Computed values

- A15 Ta3Sn: SevenNet-0 (machine-learned potential) V/N 19 Å³/atom; vs experimental value: volume = 18.36 Å³/atom (diffraction)
- Sr2CuO2Br [#166], (11-20) facet, 4.0 Å thick film: SG4 ionisation energy 3.1 eV
- Mg-Sc-Au compound MgScAu2 [#225]: r²SCAN+SOC DOS near E_F (about ±0.2 eV) 0.480 states/eV per atom, average Fermi velocity 6.947 10⁵ m/s
- BaSrNiPtPb6 [#38]: DFT-PBEsol V/N 28 Å³/atom
- Mn-Fe-Co compound Mn6FeCo5 [#71], (001) facet, 11.9 Å thick film: DFT-PBEsol DOS near E_F (about ±0.2 eV) 1.075 states/eV per atom, spin polarisation in the vicinity of the Fermi level 43.44 %, highest spin magnetic moment among all atomic sites 3.121 μB
- tungsten digermanide (WGe2) [#139], Ge-site Mg, on 1 of 18 sublattice sites: DFT-PBEsol substitution energy E_sub 0.3 eV
- BSiPN4 [#146], neutral P vacancy, 49-atom supercell, elemental reference states: DFT-r2SCAN defect formation enthalpy ΔH_f 8.6 eV
- Sr2CoPtO6, (100) film, about 8 Å thick: DFT-PBEsol a 5.246 angstrom, lattice constant b 8.498 angstrom, ⟨d_NN⟩ 1.994 angstrom, thickness t measured between outermost atomic centres 7.513 angstrom